DFT results

SOGGA gives AlB2-type YSi2 (+0.8% uniaxial strain along [0001]) a lowest zone-center optical phonon frequency (negative if imaginary) of 143.0 cm⁻¹. PBEsol predicts that RbK2H2F in I4/mmm (+1.5% biaxial strain in the (001) plane) has a computed energy band gap of 3.6 eV. PBEsol gives Ge4PbC3 in P3m1 a cell volume per atom of 16 Å^3/atom. HSE06 gives TiMo2Pt2Al3 in P4mm a density of states within about 0.2 eV of the Fermi energy of 0.322 states/eV per atom. HSE06 gives Li2CdCl2Br2 in Cmmm an electron band mass of 0.34 m_e. HSE06 predicts that Cs4ZnSb2 in R-3m (remark: without LO-TO splitting) has a top zone-centre optical mode of 274 cm⁻¹. r2SCAN gives K2NiF4-type Ca2SiO4 (+1% biaxial strain in the (100) plane) a static εr of 16. r2SCAN gives Ga3AlSeTe3S2 in Cm a density ρ of 4.564 g/cm^3, a mean nearest-neighbor separation of 2.408 Å, a lattice parameter a of 13.12 Å, a lattice constant b of 3.967 Å, a unit-cell parameter c of 11.67 Å and a β angle of the conventional unit cell of 114.1 deg. MACE-MPA-0 (machine-learned potential) predicts that RhAu2Zn3 in P4/mmm has a cell volume per atom of 15 Å^3/atom. LDA gives TaAu3 in P4/mmm a density of states within about 0.2 eV of the Fermi energy of 0.548 states/eV per atom and an avg. Fermi velocity vF of 6.448 10⁵ m/s. MACE-MPA-0 (machine-learned potential) predicts that Ti2AlSi in P4/mmm (remark: without LO-TO splitting) has a top zone-centre optical mode of 322 cm⁻¹. rVV10 gives W2O2Cl3F3 in Pm a bulk modulus B0 of 39 GPa. HSE06 gives SrTe in F-43m a computed energy band gap of 3.6 eV. As measured, SrTe (Fm-3m) has a smallest direct gap of 3.6 eV (optical spectroscopy). r2SCAN gives Sr2CaO3 in P-3m1 a bulk modulus B0 of 100 GPa. PBEsol predicts that Al4AsSb3 in P3m1 has a single-crystal elastic constant C33 of 117.5 GPa, a single-crystal elastic constant C44 of 23.64 GPa, a Hill-averaged Poisson ratio of 0.279, an empirically predicted hardness HV of 4.443 GPa, a polycrystalline P-wave velocity of 4.833 km s⁻¹ and a S-wave velocity of the polycrystalline material of 2.675 km s⁻¹. LDA predicts that Pd4S in P-421c (+1% uniaxial strain along [110]) has a density of states within about 0.2 eV of the Fermi energy of 0.539 states/eV per atom. DD-r2SCANH gives Mg2Cd3Se5 in R-3m a computed smallest direct gap of 1.583 eV. PET-OMAD-S (machine-learned potential) gives SnGeSi4 in P3m1 a single-crystal elastic constant C44 of 32.75 GPa, a Hill-averaged Poisson ratio of 0.273, an empirically predicted hardness HV of 5.840 GPa, a polycrystalline P-wave velocity of 5.771 km s⁻¹, a S-wave velocity of the polycrystalline material of 3.223 km s⁻¹ and a Debye characteristic temperature from elastic data of 378.0 K. LAK predicts that AlGe2Sb in I-42d (+0.8% biaxial strain in the (001) plane) has a ΔE vs. the undeformed cell of 1.111 meV/atom and a direction-averaged in-plane stress σip (positive for tension) of 0.783 GPa. PBEsol predicts that NiAs-type VS in P6_3/mmc has a computed energy band gap of 0.0 eV. PBEsol predicts that SnTiSiGeO7 in P1 has a static εr of 22. r2SCAN gives WPt2In in P4/mmm a cell volume per atom of 16 Å^3/atom. PBEsol gives LaAuSi in I-4m2 a bulk modulus B0 of 99 GPa. r2SCAN+SOC predicts that BaYZn4 in C2/m has a density of states within about 0.4 eV of the Fermi energy of 0.659 states/eV per atom. AM05 predicts that LaScCu2O4 in P-3m1 has a cell volume per atom of 15 Å^3/atom. QSGW predicts that Ca6Al3GaAs8 in P1 has a computed energy band gap of 1.9 eV. HSE06 predicts that Cd5Cu in P4/mmm (remark: doubtful: it relaxed to a cell whose proportions differ from the given one's by over 8%; without LO-TO splitting) has a top zone-centre optical mode of 136 cm⁻¹. BEEF-vdW gives FeB in Cmcm a net magnetization of 0.8 μ_B/atom. Experimentally, FeB (Pnma) has a saturation moment per atom of 0.56 μB (extrapolated to 0 K). HSE06 predicts that LaVO4 in I41/a (at 1.5 GPa) has a computed energy band gap of 4.7 eV. As measured, LaVO4 (monoclinic monazite, P21/c) at ambient pressure has a band gap of 3.5 eV (powder). PBEsol gives CaZrPt2Al in I-4m2 (remark: without LO-TO splitting) a top zone-centre optical mode of 312 cm⁻¹. r2SCAN gives BaSrTe2 in P4/mmm (+2% uniaxial strain along [001], other dimensions held) a ΔE vs. the undeformed cell of 3.472 meV/atom and a uniaxial stress σ (positive in tension) of 1.354 GPa. PBEsol gives Cs5ClI4 in Immm a modulus of rigidity (Hill average) of 4.76 GPa, a polycrystalline Young's modulus (Hill) of 12.39 GPa, a Hill-averaged Poisson ratio of 0.301, a polycrystalline P-wave velocity of 2.096 km s⁻¹ and a S-wave velocity of the polycrystalline material of 1.118 km s⁻¹.